According to DFT-PBEsol, SnGe2SeTe2 (space group Cm, monoclinic) (remark: doubtful: the gap is so narrow that the bands may be inverted) has a harmonic average of the effective mass of holes over crystal directions of 0.163 mₑ.

At the TASK level, Fe9Co2Ni (space group P4/mmm) shows a magnetic moment of 2.5 μ_B/atom.

In experiments on unstrained YN (Fm-3m), the volume is 14.50 Å³/atom (diffraction). At the DFT (LDA) level, rock-salt yttrium(III) nitride (space group Fm-3m, cubic) (+0.8% biaxial strain in the (110) plane) shows an atomic volume of 14 Å3/atom.

At the r²SCAN+SOC level, La2YBiTe2 (space group Imm2, orthorhombic) (-2.4% uniaxial strain along [001]) shows a DOS within ~0.2 eV of EF of 0.547 states/eV per atom.

According to DFT (LDA), TiRe2S4Se2 (space group P3m1) (on the lattice of NbRe2S4Se2) has a theoretical bandgap energy of 0.0 eV.

According to MACE-MPA-0 (machine-learned potential), Hf2Co3Ga (space group R-3m, rhombohedral) has a Hill-averaged shear modulus GH of 65.29 GPa, a Young's modulus (Voigt–Reuss–Hill average) of 174.4 GPa, a C11 of 288.4 GPa, a C12 of 112.4 GPa, a C13 of 137.6 GPa and a C33 of 239.3 GPa.

At the DFT-HSE06 level, BaHfSb2O8 (space group C2/m) (on the lattice of BaHfAs2O8) shows a theoretical bandgap energy of 4.3 eV.

At the PET-MAD-S 1.6 (machine-learned potential) level, LuPo (space group P63/mmc) shows a minimum optical phonon frequency ω_min at the Γ point (imaginary modes negative) of 70.37 cm⁻¹.

According to DFT (LDA), IrCo2Pt2 (space group P4/n, tetragonal) has a DOS within ~0.4 eV of EF of 1.394 states/eV per atom, a DOS spin polarization near EF of -11.98 % and a max. atomic spin moment ms of 1.584 μB.

At the DFT (LDA) level, NbNi2Al8 (space group Immm) (+4.5% biaxial strain in the (100) plane) (remark: doubtful: the average over energy may be far from the value at the Fermi level itself, and can even change the other way) shows a DOS within ~0.4 eV of EF of 0.326 states/eV per atom.

According to SOGGA11, InAl4P4N (space group Imm2, orthorhombic) has a vt (polycrystal) of 3.594 km s⁻¹ and a Debye temperature from elastic wave velocities of 448.1 K.

At the r²SCAN+D3(BJ) level, Ti2TaS2Se4 (space group P3m1) shows a theoretical bandgap energy of 0.0 eV.

At the DFT (LDA) level, CdBiP (space group C2, monoclinic) shows a DOS within ~0.2 eV of EF of 0.060 states/eV per atom.

According to r²SCAN+rVV10, RuO4 (space group C2/c) (+2% biaxial strain in the (001) plane, other dimensions held) has a theoretical bandgap energy of 2.6 eV.

At the MS-PBEl level, Y4AsSb2Se (space group P2/m, monoclinic) shows a theoretical bandgap energy of 0.0 eV.

At the DFT-r2SCAN level, HfFeIr2 (space group P4/mmm) (remark: doubtful: it relaxed to a cell whose proportions differ from the given one's by over 8%) shows a minimum optical phonon frequency ω_min at the Γ point (imaginary modes negative) of 111.9 cm⁻¹.

At the DFT-r2SCAN level, MgRu2P (space group Cmcm) shows an E_form of -0.5 eV atom⁻¹.

According to DFT-PBEsol, UPdSn (space group P6/mmm, hexagonal) has an atomic volume of 20 Å3/atom.

At the DFT-PBEsol level, ScBi2SeS3Cl (space group Cm, monoclinic) (+1.5% biaxial strain in the (001) plane, other dimensions held) (remark: doubtful: it relaxed to a cell whose proportions differ from the given one's by over 8%) shows a strain energy Es of 3.575 meV/atom and a mean in-plane normal stress in the tension-positive convention of 1.857 GPa.

According to DFT (LDA), YZnPSe (space group R-3m) has an effective mass of electrons of 0.16 mₑ.

At the DFT-HSE06 level, Sb4SSeTe4 (space group R3m) shows a theoretical bandgap energy of 0.2 eV.

According to DFT (LDA), Y5Sc3Sb6As2 (space group R-3m, rhombohedral) has a theoretical bandgap energy of 0.0 eV.

According to DFT-PBEsol, Rb3KIn4As4H4 (space group R3m, rhombohedral) has an E_form of -0.3 eV atom⁻¹.

According to TM, Mo3W5 (space group Im-3m, cubic) has a DOS within ~0.2 eV of EF of 0.513 states/eV per atom.

At the MACE-MPA-0 (machine-learned potential) level, pyrite-type plumbic oxide (space group Pa-3, cubic) (+3% uniaxial strain along [001]) shows a strain energy Es of 5.429 meV/atom and a uniaxial stress (tension positive) of 4.328 GPa.

According to DFT-HSE06, calcium metaniobate (CaNb2O6) (space group C2/m, monoclinic) has a theoretical bandgap energy of 5.3 eV.

According to r²SCAN+rVV10, C4H10Br2CuN10 (space group P-1, triclinic) (remark: doubtful) has a harmonic average of the effective mass of holes over crystal directions of 5.787 mₑ.

According to GAM, Ti2AlO (space group P6_3/mmc, hexagonal) has an atomic volume of 13 Å3/atom.

When Se (amorphous, glassy) at ambient pressure is measured, the refractive index is 2.77 (at 640 nm). At the rev-vdW-DF2 level, elemental selenium (Se) (space group R-3m, rhombohedral) (at 1.5 GPa) shows an index of refraction at 193 nm of 1.702 and an extinction coefficient k at 193 nm of 1.013.

According to r²SCAN+SOC, Nb3Mo3PbGe (space group R3) (+3% uniaxial strain along [0001], other dimensions held) has a theoretical bandgap energy of 0.0 eV.

According to DFT-HSE06, La4Tl2O (space group I4/mmm) has a C33 of 86.30 GPa, a C44 of 22.93 GPa, a Poisson's ratio νH in the Hill approximation of 0.278, a longitudinal acoustic velocity (polycrystalline average) of 3.588 km s⁻¹, a vt (polycrystal) of 1.988 km s⁻¹ and a Debye temperature from elastic wave velocities of 212.1 K.

According to DFT-r2SCAN, Zn2Si2P3Sb (space group C2, monoclinic) has a harmonic average of the effective mass of holes over crystal directions of 0.232 mₑ.